Simulation summary

Task: estimate the r2SCAN meta-GGA result for N substituting for C (site 2 of 6) in ZrSiC2 in P3m1 (1 in 24).
Answer: largest local spin magnetic moment μ_spin 0.032 Bohr magnetons

Q: What does HSE06@PBE give for the (10-10) surface of wurtzite CdTe in P63mc (16.2 Å film)?
A: The theoretical band gap Eg is 1.70 eV.
When CdTe (P63mc) is measured, the band gap is 1.47 eV (film, UV-Vis absorption).

Q: What does DFT (PBEsol) give for a (100) slab of IrO₂ in #136 (d_slab = 4.5 Å)?
A: The work function is 6.05 eV.

Task: estimate the PET-MAD-S 1.6 (machine-learned potential) result for MoIn in #221.
Answer: mixing energy relative to Mo and In in the Im3̄m structure 602.8 meV per atom

Task: estimate the WC result for a (110) slab of tiemannite (HgSe) (d_slab = 8.8 Å) (remark: doubtful: it includes the strain energy of another functional's geometry).
Answer: surface energy σ 0.24 J m⁻²

Task: estimate the PW91 result for a 2D sheet of WSTe in #164 (2 ML).
Answer: theoretical direct band gap 1.506 eV

Task: estimate the DFT (PBE) result for a (110) slab of InYN₂ in #123 (d_slab = 7.1 Å).
Answer: work function 3.67 eV

Task: estimate the PBE+D3(BJ) result for a 2D sheet of Sn₅CdO₆ in #6 (2 ML).
Answer: cleavage energy 0.63 J m⁻²

Q: What does DFT-LDA give for AlRu₂Nb in #123?
A: The lattice parameter a is 3.059 Å and the c is 6.016 Å.

Q: What does revPBE give for a (100) slab of Ga₃PAsSb in #44 (d_slab = 4.0 Å)?
A: The ionization energy is 4.62 eV.

Q: What does vdW-DF give for a neutral Cu vacancy (site 2 of 2) in Cu2InAlO4 in P2/m (32-atom cell, from the pure elements)?
A: The defect formation enthalpy ΔHf is 1.45 eV.

Q: What does r2SCAN0 give for GaIn₂ScN₄ in #166?
A: The theoretical direct band gap is 3.464 eV.

Task: estimate the DFT (PBE) result for Zn substituting for Ti (site 2 of 2) in Ti4C3 in R-3m (1 in 16).
Answer: DOS within ~0.4 eV of EF 0.541 states/eV per atom

Q: What does DFT (PBE) give for a neutral vacancy on the Mn sublattice (V_Mn) in spinel Cr₂MnS₄ (28 atoms per supercell) (remark: not the ground state)?
A: The mean outward relaxation of the nearest neighbours around the defect is 0.008 Å and the maximum change in position of a host atom is 0.084 Å.

Q: What does PET-OMat-S (machine-learned potential) give for a (010) slab of SnGeSeTe in #8 (d_slab = 6.3 Å)?
A: The surface energy σ is 0.30 J m⁻².

Task: estimate the DFT (PBE) result for P replacing Se (P_Se) (next to 3 W) in MoWSe₂Te₂ in #44 (x_P = 25%).
Answer: theoretical energy of the lowest unoccupied state relative to the highest occupied state 0.000 eV

Q: What does PW91 give for a (001) slab of rock salt InN (d_slab = 11.8 Å) (remark: doubtful: it includes the strain energy of another functional's geometry)?
A: The surface energy σ is 0.74 J m⁻².

Q: What does DFT (PBEsol) give for SnGeSi₁₀ in #6?
A: The formation energy from the elements is 0.05 eV per atom.

Task: estimate the DFT-LDA result for a (112̄0) slab of CuSi₂P₃ in #156 (d_slab = 3.8 Å).
Answer: ionization energy 5.34 eV

Task: estimate the MS2 result for the (10-11) surface of GaAlO3 in R-3 (8.1 Å film).
Answer: E_vac − E_CBM 4.30 eV

Task: estimate the r2SCAN+rVV10 result for a neutral vacancy on the S sublattice (V_S) (site 1 of 2) in Mg₂SSe in #160 (32 atoms per supercell).
Answer: theoretical widest band gap in the vicinity of the Fermi level 1.783 eV and theoretical energy of the lowest unoccupied state relative to the highest occupied state 1.783 eV

Task: estimate the DFT (PBEsol) result for a neutral W-on-Zr antisite in Zr3W2Si3 in P63/mcm (32-atom cell).
Answer: DOS within ~0.4 eV of EF 0.580 states/eV per atom

Q: What does rev-vdW-DF2 give for Si₂WGeO₈ in #121 (remark: doubtful)?
A: The directionally averaged hole effective mass (harmonic mean) is 0.670 m₀.

Q: What does DFT-LDA give for a (112̄0) slab of NiCoIrSi₆ in #156 (d_slab = 7.7 Å)?
A: The theoretical band gap Eg is 0.00 eV.